Mo2Nb2S10W, substitutional Fe on the Mo site (site 2 of 2) in a sheet, substituted fraction x = 1/4 by GFN1-xTB (tight binding) => calculated largest spacing between adjacent energy levels near the Fermi level 0.396 eV, calculated electronic gap between occupied and empty levels 0.000 eV
BaCuP3Si2 (P2_1/m) by HSE06 => calculated largest spacing between adjacent energy levels near the Fermi level 1.154 eV, calculated electronic gap between occupied and empty levels 1.154 eV
AlCu2GaO4 (P-3m1), substitutional Mg on the Cu site, 12.5% Mg doping by PBEsol (remark: doubtful: the moment doesn't fit the electron count, so bands are partly filled on this k-mesh) => calculated largest spacing between adjacent energy levels near the Fermi level 0.981 eV, calculated electronic gap between occupied and empty levels 0.000 eV [lab value: undoped CuAl0.5Ga0.5O2 (alloy, R-3m): band gap 2.84 eV (optical absorption)]
KNaO4Zn3 (Cm) by HSE06 => calculated largest spacing between adjacent energy levels near the Fermi level 2.861 eV, calculated electronic gap between occupied and empty levels 2.861 eV
Ge, substitutional Nb impurity, substituted fraction x = 1/32 by SCAN => calculated largest spacing between adjacent energy levels near the Fermi level 0.224 eV, calculated electronic gap between occupied and empty levels 0.000 eV
N4Th3 (R-3m) by PBEsol => calculated largest spacing between adjacent energy levels near the Fermi level 1.311 eV, calculated electronic gap between occupied and empty levels 1.311 eV [lab value: band gap 1.7 eV]
MgAl2O4 spinel (Fd-3m), Cu substituting for Mg, 25% Cu by HSE06 (remark: doubtful: the cells may differ in a second way, such as a distortion that only some of them made, so their differences needn't come from the stated change) => calculated largest spacing between adjacent energy levels near the Fermi level 3.151 eV, calculated electronic gap between occupied and empty levels 3.151 eV
zincblende GaN (F-43m) by DD-PBE0 => calculated largest spacing between adjacent energy levels near the Fermi level 3.164 eV, calculated electronic gap between occupied and empty levels 3.164 eV [lab value: band gap 3.3 eV (zincblende, low temperature)]
WO3 (Pbcn), Fe substituting for W, 1 in 8 by HSE06 (remark: doubtful: the cell isn't fully relaxed) => calculated largest spacing between adjacent energy levels near the Fermi level 2.229 eV, calculated electronic gap between occupied and empty levels 2.229 eV, total spin moment per cell 2 Bohr magnetons, largest single-site spin moment (m_max) 1.917 Bohr magnetons [lab value: undoped WO3 (P21/c): band gap 2.76 eV]
cubic double perovskite AlO6Sr2Ta, substitutional Lu on the Sr site, substituted fraction x = 1/8 by r²SCAN+rVV10 => calculated largest spacing between adjacent energy levels near the Fermi level 4.141 eV, calculated electronic gap between occupied and empty levels 0.000 eV
orthorhombic MgGeN2 (Pna21), Ru substituting for Ge, 1 in 8 by PBEsol (remark: doubtful) => calculated largest spacing between adjacent energy levels near the Fermi level 1.585 eV [lab value: MgGeN2 (Pna21): band gap 4.28 eV (film, optical transmittance)]
orthorhombic SSn (Pnma), substitutional Na on the Sn site, substituted fraction x = 1/16 by HSE06 => calculated largest spacing between adjacent energy levels near the Fermi level 0.979 eV, calculated electronic gap between occupied and empty levels 0.000 eV [lab value: undoped SSn (orthorhombic, Pnma): band gap 1.1 eV (approximate)]
CdPb4Se2Te3 (Cm), substitutional S on the Se site (next to 3 Cd and 3 Pb), substituted fraction x = 1/6 by HSE06 => calculated largest spacing between adjacent energy levels near the Fermi level 0.954 eV, calculated electronic gap between occupied and empty levels 0.954 eV
YTa3N6 (P21/m), P substituting for N (site 6 of 6), 1 in 24 by DD-r²SCANH => calculated largest spacing between adjacent energy levels near the Fermi level 1.015 eV, calculated electronic gap between occupied and empty levels 1.015 eV
AlCu2GaS2Se2 (C2) by SCAN0 => calculated largest spacing between adjacent energy levels near the Fermi level 3.085 eV, calculated electronic gap between occupied and empty levels 3.085 eV
α-GeO8P2Sr, neutral H interstitial, 48-atom supercell by r²SCAN+D3(BJ) => calculated largest spacing between adjacent energy levels near the Fermi level 2.838 eV, calculated electronic gap between occupied and empty levels 1.133 eV
O4Sc2Zn (R3m), substitutional Ti on the Sc site (4-fold site), substituted fraction x = 1/8 by optPBE-vdW => calculated largest spacing between adjacent energy levels near the Fermi level 3.087 eV, calculated electronic gap between occupied and empty levels 0.000 eV
Ga5N2As2Sb (R3m) by HSE06 => calculated largest spacing between adjacent energy levels near the Fermi level 0.379 eV, calculated electronic gap between occupied and empty levels 0.379 eV
Ca2CrO6Ta (C2/m), neutral missing Ca atom, 40-atom supercell by DD-RSH-CAM (remark: not the ground state; doubtful: the result may owe much to the strain of another method's geometry) => calculated largest spacing between adjacent energy levels near the Fermi level 2.374 eV, calculated electronic gap between occupied and empty levels 2.374 eV
GaInMn2O6 (R3), substitutional Cl on the O site (3-fold site), substituted fraction x = 1/24 by PBE0-1/3 => calculated largest spacing between adjacent energy levels near the Fermi level 2.872 eV, calculated electronic gap between occupied and empty levels 2.872 eV, total spin moment per cell 33 Bohr magnetons, largest single-site spin moment (m_max) 4.366 Bohr magnetons
AlInSb2 (Pm) by PBEsol => calculated largest spacing between adjacent energy levels near the Fermi level 0.481 eV, calculated electronic gap between occupied and empty levels 0.481 eV
Na3ScF6 (P21/c), H substituting for F (site 1 of 3), 1 in 24 by PBE0-1/3 => calculated largest spacing between adjacent energy levels near the Fermi level 8.069 eV, calculated electronic gap between occupied and empty levels 8.069 eV
rhombohedral GeTe by r²SCANh => calculated largest spacing between adjacent energy levels near the Fermi level 0.896 eV, calculated electronic gap between occupied and empty levels 0.896 eV [lab value: band gap 0.6 eV (distorted rock salt)]
BeO (Pm-3n), substitutional Cl on the O site, substituted fraction x = 1/24 by PBEsol+D3(BJ) => calculated largest spacing between adjacent energy levels near the Fermi level 4.806 eV, calculated electronic gap between occupied and empty levels 0.000 eV [lab value: undoped BeO (P63mc): band gap 10.6 eV]
CdS6Te2Zn7 (P3m1), substitutional I on the Te site (site 1 of 2), 16.7% I doping by r²SCAN (remark: doubtful) => calculated largest spacing between adjacent energy levels near the Fermi level 0.554 eV
HfLa2O6Sr (R3), neutral missing La atom (site 1 of 2), 40-atom supercell by r²SCAN => calculated largest spacing between adjacent energy levels near the Fermi level 3.588 eV, calculated electronic gap between occupied and empty levels 1.045 eV
AgGaO4Zn2 (I-42m), substitutional Co on the Ag site, substituted fraction x = 1/4 by HSE06 (remark: doubtful: the moment doesn't fit the electron count, so bands are partly filled on this k-mesh) => calculated largest spacing between adjacent energy levels near the Fermi level 1.316 eV, calculated electronic gap between occupied and empty levels 0.000 eV, total spin moment per cell 2.75 Bohr magnetons, largest single-site spin moment (m_max) 2.692 Bohr magnetons
Cd5Se5TeZn (P3), neutral antisite Te on the Cd sublattice (site 2 of 3), 36-atom supercell by r²SCAN+rVV10 => calculated largest spacing between adjacent energy levels near the Fermi level 0.821 eV, calculated electronic gap between occupied and empty levels 0.821 eV
ilmenite-type NiO3Ti, substitutional Sc on the Ni site, substituted fraction x = 1/8 by HSE06 (remark: not the ground state) => calculated largest spacing between adjacent energy levels near the Fermi level 3.620 eV, calculated electronic gap between occupied and empty levels 0.000 eV, total spin moment per cell 13 Bohr magnetons, largest single-site spin moment (m_max) 1.732 Bohr magnetons
Cd3Mg2SSe4 (Imm2) by HSE12 => calculated largest spacing between adjacent energy levels near the Fermi level 2.592 eV, calculated electronic gap between occupied and empty levels 2.592 eV
Al3As2B2P3 (R3m), neutral antisite As on the Al sublattice (next to 3 As and 1 P), 70-atom supercell by HSE06 (remark: doubtful) => calculated largest spacing between adjacent energy levels near the Fermi level 0.838 eV
Ag2Ba2F2SeTe (P4mm), neutral antisite Ag on the Se sublattice, 32-atom supercell by PBEsol (remark: doubtful) => calculated largest spacing between adjacent energy levels near the Fermi level 1.220 eV